Computed values

* Au2Ag7Sn3 in Amm2, Ga substituting for Sn (next to 6 Ag and 6 Sn), 1 in 9: DFT (r2SCAN) lattice constant a 9.612 Å, lattice constant b 3.033 Å, lattice constant c 15.82 Å, mean distance from the doped site to its 12 nearest neighbours 3.019 Å, change in volume per atom -1.467 %
* Ir4Pt5 in I4/mmm: DFT (r2SCAN) lattice constant a 8.286 Å, lattice constant c 3.889 Å, density 21.70 g/cm³, mean distance to the nearest neighbour 2.688 Å, shortest distance between two atoms 2.621 Å
* delafossite AgAlO2 in R-3m, Cd substituting for Al, 1 in 7: DFT (r2SCAN) lattice constant a 2.949 Å, lattice constant c 18.30 Å, mean distance from the doped site to its 6 nearest neighbours 2.212 Å, change in volume per atom 4.370 %
* A15 AlV3, Re_Al, with 25% rhenium: DFT (r2SCAN) lattice constant a 4.775 Å, mean distance from the doped site to its 12 nearest neighbours 2.670 Å, change in volume per atom -0.466 %
* Y-Zn compound YZn12 in C2/m: DFT (r2SCAN) lattice constant a 10.12 Å, lattice constant b 8.764 Å, lattice constant c 5.120 Å
* titanite-type AlCaSiO4F: hybrid DFT (HSE06) lattice constant a 6.460 Å, lattice constant b 8.497 Å, lattice constant c 6.958 Å, density 3.419 g/cm³, mean distance to the nearest neighbour 1.764 Å, β of the conventional cell 115.0 ° [experiment: a = 6.435 Å (single crystal, single-crystal synchrotron XRD, on the paper's own axes)]
* Cs2TeCl4Br2 in I4/mmm: hybrid DFT (HSE06) lattice constant a 7.776 Å, lattice constant c 10.79 Å, density 3.537 g/cm³, mean distance to the nearest neighbour 2.872 Å, mean distance from Cs to its 12 nearest neighbours 3.868 Å
* ordered Ta2.5Nb2.5W in C2/m: DFT (r2SCAN) lattice constant a 9.842 Å, lattice constant b 4.624 Å, lattice constant c 9.822 Å
* Nb11AsTe4 in Cm: DFT (r2SCAN) lattice constant a 10.30 Å, lattice constant b 10.63 Å, lattice constant c 7.443 Å
* LiNaH2S2 in C2: DFT (r2SCAN) lattice constant a 5.763 Å, lattice constant b 5.758 Å, lattice constant c 6.665 Å
* ZnCd3Se3Te in Pm, Hg_Zn, 1-in-4 replacement: DFT (r2SCAN) lattice constant a 7.112 Å, lattice constant b 4.359 Å, lattice constant c 7.527 Å, mean distance from the doped site to its 4 nearest neighbours 2.740 Å, change in volume per atom 1.479 %
* yttrium scandium niobium oxide (YScNb2O8) in C2, Se_O (site 4 of 4), 1-in-16 replacement: DFT (r2SCAN) lattice constant a 7.205 Å, lattice constant b 10.99 Å, lattice constant c 5.154 Å, mean distance from the doped site to its nearest neighbour 2.483 Å, change in volume per atom 7.115 %
* Ge2Sb4Se3Te5 in Cm, As_Te (site 5 of 5), 1-in-15 replacement: r2SCAN+rVV10 lattice constant a 7.145 Å, lattice constant b 4.143 Å, lattice constant c 27.23 Å, mean distance from the doped site to its 6 nearest neighbours 3.009 Å, change in volume per atom -1.579 %
* Rh, substitutional vanadium atom, with 12.5% vanadium: DFT (r2SCAN) lattice constant a 3.787 Å, mean distance from the doped site to its 12 nearest neighbours 2.678 Å, change in volume per atom -0.993 %
* Al3PSb2 in P3m1: DFT (r2SCAN) lattice constant a 4.203 Å, lattice constant c 20.64 Å
* cobalt hafnium silicide (Co2HfSi2) in I4/mmm, Fe_Co, 1-in-10 replacement: DFT (r2SCAN) lattice constant a 3.712 Å, lattice constant c 9.504 Å, mean distance from the doped site to its 4 nearest neighbours 2.208 Å, change in volume per atom 0.215 %